DFT results

TiBi₈F₆ (P1) was studied in HSE06, where its calculated Eg (direct) equals 0.92 eV.

Zr₄LiS₇ (P3̄m1) was studied in r²SCAN+rVV10, where its charge-current spin polarization Pj (majority spin positive) equals 0.00 %, its RMS Fermi velocity vF,rms equals 4.24 10⁵ m/s, its lowest Drude plasma frequency in any crystal direction equals 0.15 eV, its ρ × λ equals 25.4 10⁻¹⁶ Ω m², its (ρλ)_min (best transport axis) equals 16.9 10⁻¹⁶ Ω m² and its ωp,a equals 3.61 eV.

Within r2SCAN, a (001)-oriented surface of AuCo₃Fe₈ (P4/nmm) is found to have a surface energy γ of 0.92 J/m2.

Within r²SCAN+rVV10, from the optical spectrum, TaC (P63/mmc) is found to have a ħω_p (Drude) of 4.43 eV. Experimentally, TaC (Fm-3m) has a plasma energy of 7.9 eV (fit to optical phase data).

AlY₃N (Pm3̄m) was studied in r²SCAN with the coupling to phonons, where its Sommerfeld coefficient γ (r2SCAN, SOC-corrected where applicable) equals 5.71 mJ/(mol K²).

Ga₂AsTe (P3̄m1) was studied in r²SCAN+rVV10, where its B0 equals 36 GPa.

Re₈WC (Pmn2₁) was studied in r2SCAN, where its magnetization M equals 0.00 μB/atom.

NaCoGe2O6 (P-31m) was studied in HSE06, where its calculated band gap equals 5.08 eV.

Within HSE06, Al₂GaZn₄Au₃Li₁₀As₁₀ (C222) is found to have a calculated band gap of 0.97 eV.

Ga₄MnAs₄Se (R3m) was studied in HSE06, where its heat of formation equals -0.54 eV atom⁻¹.

Si₇C₈P (F4̄3m) was studied in r2SCAN, where its polarised reflectance contrast ΔR at 633 nm equals 0 points, its mean interband contribution to Im ε between 800 and 2500 nm equals 0.5, its volume-normalized absorption cross-section of a small spherical particle in water, averaged over λ = 700–1350 nm equals 25.9 μm² per μm³ and its volume-normalized absorption cross-section of a small spherical particle in water, averaged over λ = 400–700 nm equals 6.3 μm² per μm³.

Within r2SCAN, the (-211) surface of Fe4Ni3 (P-1) is found to have a work function Φ of 4.90 eV.

Within r²SCAN+rVV10, TaHgHS₂ (P6̄m2) is found to have a calculated band gap of 0.50 eV.

Within r²SCAN+rVV10, Al₂CdSiN₄ (Cmc2₁) is found to have an elastic shear modulus of 105 GPa and an E of 267 GPa.

Nb2Fe2SnTe (P-4m2) was studied in r²SCAN+rVV10, where its cell volume per atom equals 17.2 Å³ per atom.

Within r2SCAN, Ni₉Sr (P1̄) (remark: the magnetic order is undecided) is found to have a highest magnetic moment on any atom of 0.80 μ_B, a μ0M of 0.48 T, an abs((N_↑ − N_↓)/(N_↑ + N_↓)) at EF of 66 % and an energy of the lowest non-ferromagnetic order relative to the ferromagnetic state of 0.0 meV per magnetic atom.